Calculated properties

With r2SCAN+D4, we obtain for beta-silicon nitride (under biaxial strain of +1.6% in the (11-20) plane) a wavenumber of the lowest-lying optical phonon at the Brillouin zone centre (negative if imaginary) of 180.9 1/cm and a mean high-frequency relative permittivity of 4.030. In the lab, unstrained Si3N4 (P63/m) shows an electronic permittivity of 4.

With MACE-MPA-0 (machine-learned potential), we obtain for SrPbSn2O6 (P4/mmm) a volume of 13.9 Å³ per atom.

Calculations on In2AlSb2As (P3m1) with PET-MAD-S 1.6 (machine-learned potential) (remark: without LO-TO splitting) yield a top zone-centre optical mode of 346 1/cm.

With optB88-vdW, we obtain for TaWS2Se2 (No. 187) (under biaxial strain of +3% in the (0001) plane) a density of states within about 0.2 eV of the Fermi energy of 0.481 states/eV per atom, a strain energy Es of 25.83 meV/atom and a mean biaxial stress (tension positive) of 6.367 GPa.

With DFT (r2SCAN), we obtain for YPb3 (No. 221) (remark: doubtful) a density of states within about 0.2 eV of the Fermi energy of 0.558 states/eV per atom and an average Fermi velocity of 6.868 10⁵ m/s.

With PET-MAD-S 1.6 (machine-learned potential), we obtain for cadmium telluride (No. 181) a volume of 31.4 Å³ per atom. Measurements on CdTe (F-43m) find a volume of 34.01 Å³/atom (diffraction).

Calculations on MgAg3 (No. 221) (in the MgPd3 lattice) with DFT-PBE yield a density of states within about 0.2 eV of the Fermi energy of 0.271 states/eV per atom, an average Fermi velocity of 12.63 10⁵ m/s, a Hill shear modulus of 46.60 GPa, an E_Hill of 126.8 GPa, a c11 of 181.2 GPa and a c12 of 136.3 GPa.

With DFT-PBEsol, we obtain for Cu2Ga2S3Se (No. 5) a wavenumber of the lowest-lying optical phonon at the Brillouin zone centre (negative if imaginary) of 72.48 1/cm.

With DFT-PBEsol, we obtain for Cd5S4Se (No. 160) an electron effective mass of 0.10 mₑ.

Calculations on Sc3InGaN5 (No. 107) (-1% [001] uniaxial strain) with SevenNet-0 (machine-learned potential) yield a volume of 11.4 Å³ per atom.

With PET-MAD-S 1.6 (machine-learned potential), we obtain for InGaNAs (No. 160) a c44 of 34.63 GPa.

Calculations on CoAuSi4 (No. 166) (under biaxial strain of +0.8% in the (10-10) plane) with DFT-PBE yield a calculated VBM–CBM gap of 0.00 eV.

With hybrid DFT (HSE06), we obtain for Al3PAs2 (No. 156) (under biaxial strain of -1.2% in the (0001) plane) a calculated VBM–CBM gap of 2.03 eV.

With DFT-PBE, we obtain for Sr2HfTiO6 (No. 83) (under biaxial strain of -1.5% in the (001) plane) a directional harmonic mean hole mass ⟨1/mh*⟩⁻¹ of 1.258 mₑ, a strain energy Es of 5.839 meV/atom and a mean biaxial stress (tension positive) of -4.597 GPa.

Calculations on HfZrC2 (R-3m) (+2% biaxial strain in the (0001) plane) with DFT-PBE (remark: without LO-TO splitting) yield a top zone-centre optical mode of 655 1/cm.

Calculations on Co2AgAl3 (No. 8) (P = 1.5 GPa) with SCAN yield a density of states within about 0.2 eV of the Fermi energy of 0.459 states/eV per atom.

With DFT-PBEsol, we obtain for InGa2AlO6 (No. 146) an electron effective mass of 0.25 mₑ.

With MACE-MPA-0 (machine-learned potential), we obtain for Hg6S5Se (No. 156) a wavenumber of the lowest-lying optical phonon at the Brillouin zone centre (negative if imaginary) of 16.39 1/cm.

With DFT (r2SCAN), we obtain for manganese bismuth (No. 194) a volume of 24.4 Å³ per atom. As measured, it has a volume of 24.50 Å³/atom (diffraction).

With PET-OMat-S (machine-learned potential), we obtain for RuNi2Ge6 (P-3m1) a volume of 16.2 Å³ per atom.

Calculations on LaCo2As2 (No. 139) (under biaxial strain of +1.5% in the (001) plane) with DFT-PBEsol yield a magnetic moment of 0.34 μB per atom. In experiments on LaCo2As2 (I4/mmm), the net moment is 0.176 μB/atom (with 1.98 Co atoms per formula unit, at 10 K, from the magnetisation in a field, on a polycrystal).

With PET-OMat-S (machine-learned potential), we obtain for HfZrO4 (Cmmm) (-1.6% uniaxial strain along [001]) a strain energy Es of 3.681 meV/atom and a longitudinal stress in uniaxial tension (+) or compression (−) of -5.809 GPa.

Calculations on Ru2Ir2Cu3Al7 (No. 99) (under biaxial strain of +2.4% in the (100) plane) with DFT-PBE yield a density of states within about 0.4 eV of the Fermi energy of 0.292 states/eV per atom and a mean biaxial stress (tension positive) of 6.235 GPa.

Calculations on LiGaS2 (P-3m1) (+3% biaxial strain in the (0001) plane) with DFT-PBEsol yield a volume of 16.9 Å³ per atom. Measurements on unstrained LiGaS2 (Pna21) find a volume of 19.90 Å³/atom (diffraction).

With SevenNet-l3i5 (machine-learned potential), we obtain for Pt2NiAg2Cu7 (No. 25) a bulk modulus of 158 GPa.

With DFT-PBE, we obtain for monoclinic copper(II) fluoride (No. 14) (-4.5% [001] uniaxial strain) (remark: not the ground state) a longest F–neighbour distance in the first coordination sphere of 1.940 Å.

Calculations on rutile-type nickel fluoride ((001) plane strained biaxially by +2.4%, remaining dimensions unchanged) with LAK yield a magnetic moment of 0.00 μB per atom.

Calculations on Si11C (No. 8) with GFN1-xTB (tight binding) yield a calculated VBM–CBM gap of 0.00 eV.

With DFT (LDA), we obtain for WReS2Se2 (No. 187) (remark: doubtful: it includes the strain energy of another functional's geometry) an E_form of -0.57 eV atom⁻¹.

With DFT-PBEsol, we obtain for TiHf2NbO8 (Cmmm) (+0.8% biaxial strain in the (001) plane) an a-axis length of 6.753 Å, a b lattice parameter of 6.816 Å, a cell length c of 6.183 Å, a D_calc of 7.302 g/cm3, an average nearest-neighbor distance of 2.021 Å and a smallest first-neighbour distance of hafnium of 2.046 Å.

Calculations on HfZr2TiO8 (No. 121) with DFT-PBE yield an electron effective mass of 2.98 mₑ.

With SCAN, we obtain for rubidium telluride (No. 194) (P = 6 GPa) (remark: doubtful) an electron effective mass of 0.32 mₑ.